Simulation summary

KTe3 (C2/m, No. 12)
functional: DFT-LDA
atomic volume: 37.9 A^3/atom

Sr4Te3 (R-3m), -0.8% uniaxial strain along [1-100]
functional: GAM
atomic volume: 43.2 A^3/atom

Ga4Al4Te3SeS4 (P3m1, No. 156), -1.5% uniaxial deformation along [11-20]
functional: SevenNet-0+D3(BJ) (machine-learned potential)
atomic volume: 24.2 A^3/atom

TiRhCuSn (F-43m, No. 216)
functional: GGA-PBEsol
atomic volume: 15.1 A^3/atom

Ir3Al (I4/mcm), +1% biaxial strain in the (001) plane
functional: PET-MAD-S 1.6 (machine-learned potential)
atomic volume: 14.1 A^3/atom

Pt2MnGa (Fm-3m, No. 225)
functional: WC
atomic volume: 14.6 A^3/atom

Ni5Sn (R32, No. 155), ferromagnetic configuration
functional: HISS
remark: doubtful
atomic volume: 12.7 A^3/atom

B2 PdAl (Pm-3m, No. 221), (001)-plane biaxial strain: +0.8%
functional: optB88-vdW
remark: doubtful: the k-mesh, or the interpolation on it, may be too coarse
atomic volume: 14.7 A^3/atom

C15 YCo2, (111)-plane biaxial strain: +0.8%
functional: GGA-PBEsol
atomic volume: 14.7 A^3/atom
measured: unstrained YCo2 (Fd-3m): volume 15.65 Å³/atom (diffraction)

HfWS2Se2 (P-3m1, No. 164)
functional: r2SCAN+rVV10
atomic volume: 21.4 A^3/atom

Ba2Ga7Sn (P-4m2, No. 115)
functional: r2SCAN meta-GGA
atomic volume: 23.6 A^3/atom

C5H4Br2OS2 (C2/c, No. 15)
functional: HSE06+D3(BJ)
atomic volume: 14.8 A^3/atom
measured: volume 15.00 Å³/atom (100 K, diffraction)

Mn5Ta (P-62m, No. 189)
functional: r2SCAN+rVV10
atomic volume: 15.3 A^3/atom

NbW6Al (P4/mmm, No. 123)
functional: r2SCAN meta-GGA
atomic volume: 16.0 A^3/atom

LuGaAl2O6 (P4/mmm, No. 123)
functional: TM
atomic volume: 9.7 A^3/atom

zirconium(IV) molybdate (P-3m1, No. 164), +2% uniaxial deformation along [1-100]
functional: rev-vdW-DF2
atomic volume: 16.0 A^3/atom
measured: unstrained ZrMo2O8 (C2/c): volume 13.00 Å³/atom (diffraction)